Computed values

Compound, Symmetry, Case, Method, Remark, Volume [Å³/atom], lab value
Ga5OsU, P4/mmm, ε_biax = +3% in the (100) plane, r2SCAN, -, 19, -
CuPtO2, P2/m, -, vdW-DF2, -, 13, -
BaAg2SnSe3Te, P1, -1% biaxial strain in the (001) plane, r2SCAN, -, 30, -
LiTiIrSn, F-43m, -, LDA, -, 15, -
TiAl2, Cmmm, at 4.5 GPa, HSE06, -, 15, TiAl2 (Cmmm) at ambient pressure: volume = 16.09 Å³/atom (diffraction)
AlLaO, P4/nmm, -, TM, -, 22, -
AgPt5, P4/mmm, -, MS-B86bl, -, 15, -
RhNiCo8Ir2, C2, -, PBEsol, -, 11, -
Ir7Nb5, Pmm2, uniaxial strain ε = -1.2% along [010], PBEsol, -, 15, -
GaFe5, Cmmm, -, r2SCAN, -, 12, -
HfS2, P4_2/nmc, -, HSE06, -, 20, -
FePt2Ni3, Pmmm, at 4 GPa, PBEsol, -, 12, -
Ga4NAs3, P3m1, -, r2SCAN, -, 20, -
CuBaSeO6, P312, -, MACE-MPA-0 (machine-learned potential), -, 14, -
MgO, Pm-3m, at 4 GPa, PBEsol, -, 9, "MgO (Fm-3m) at ambient pressure: volume = 9.31 Å³/atom (296 K, diffraction)"
SiC2N4, Pn-3m, -, MACE-MPA-0 (machine-learned potential), -, 21, -
MoNb2O8, Cmm2, ε_biax = +2% in the (001) plane, HSE06, -, 14, -
Sc2Na2As2O, I4/mmm, uniaxial strain ε = +3.6% along [001], PBEsol, -, 20, -
AlGa3BAs5, R3m, -, GFN1-xTB (tight binding), -, 21, -
TaMnSe3, P2_1/m, under 2 GPa, r2SCAN+rVV10, doubtful: this method may have relaxed the cell to another structure than the given one, 20, -
Hf3IrAu2Al3, P-62m, at 4 GPa, PET-OMat-S (machine-learned potential), -, 18, -
HfSrO3, Cmcm, uniaxial strain ε = -2% along [100], r2SCAN, -, 21, -
RuScNa2O6, Fm-3m, -, r2SCAN, -, 12, -
Al4Co2RhRu, I4/mmm, -, HSE06, -, 12, -
Al3NiLa3Ge2, P-62m, -, LDA, -, 21, -
SnSb3, R-3m, uniaxial strain ε = -2% along [11-20], r2SCAN, -, 31, -
VCoSr4O8, Pmmn, -, PBE+U, -, 14, -
W6Ta2Ti, P-31m, -, SevenNet-0 (machine-learned potential), -, 17, -
AuIrTi4, P4/mmm, -, r2SCAN, -, 16, -
Sr3Ge2O7, I4/mmm, +1.5% uniaxial strain along [110], rigid-ion Morse (force field), -, 12, -
Bi2SSe2, R3m, -, HSE06+D3(BJ), -, 26, -
SrBr2, P63/mmc, -, PBEsol, -, 29, SrBr2 (P4/n): volume = 32.08 Å³/atom (diffraction)